Computed values

* NiTiSi₂ [#129]: GGA-PBEsol elastic constant C33 216.5 GPa, elastic constant C44 123.5 GPa, Poisson's ratio (Hill average) 0.227, longitudinal speed of sound in a polycrystal 7.357 km/s, transverse speed of sound in a polycrystal 4.372 km/s, elastic Debye temperature 612.8 K
* Ga₆CuLa [#123]: r²SCAN lattice constant a 4.420 Å, lattice constant c 7.615 Å, density 6.930 g/cm³, mean distance to the nearest neighbour 2.622 Å, mean distance from La to its 16 nearest neighbours 3.356 Å
* Te₄O₉ [#148], Mn dopant on a Te site (Mn_Te) (4-fold site), 1 in every 8 substituted: HLE17 calculated widest gap near the Fermi level 1.803 eV, calculated gap between filled and empty levels 1.803 eV
* MoTa₂S₅Se [#8]: r2SCAN+D3(BJ) density of states within about 0.2 eV of the Fermi level 0.581 states/eV per atom
* H₂P₂ZrO₆ [#147]: TASK calculated smallest direct gap 5.910 eV
* Sn₂PbK₂Se₄(010) surface [#12], 6.2-Å-thick slab: HSE calculated band gap 1.68 eV
* Heusler GaCo₂Fe: r²SCAN volume 11.4 Å³ per atom [measured: volume = 11.80 Å³/atom (diffraction)]
* Zn₂CdMgSi₂O₈ [#6]: SevenNet-0+D3(BJ) (machine-learned potential) shear modulus (Hill average) 62.46 GPa, Young's modulus (Hill average) 167.1 GPa, highest zone-centre vibration of the computed cell 789.1 cm⁻¹, energy of mixing from CdZnSiO4 and MgZnSiO4 in the P2/m structure 5.952 meV/atom, Poisson's ratio (Hill average) 0.338, longitudinal speed of sound in a polycrystal 6.740 km/s
* Ni [Fm-3m], As substituting for Ni, 1 in 27: r²SCAN density of states within about 0.4 eV of the Fermi level 1.156 states/eV per atom, spin polarisation near the Fermi level -71.99 %, largest spin moment on one atom 0.747 μB
* RhCa₂N₂ [#139], neutral antisite Ca on the Rh sublattice (Ca_Rh), calculated in a cell of 25 atoms: HISS (remark: doubtful: the cells may be in different spin or electronic states, so their differences needn't come from the stated change) density of states within about 0.4 eV of the Fermi level 0.314 states/eV per atom
* columbite titanium(IV) oxide: HSE volume 10.1 Å³ per atom [measured: TiO2 (P42/mnm): volume = 10.41 Å³/atom (diffraction)]
* RuCr₃(110) surface [#123], 8.0-Å-thick slab: TM (remark: doubtful: it includes the strain energy of another functional's geometry) surface energy 3.27 J/m²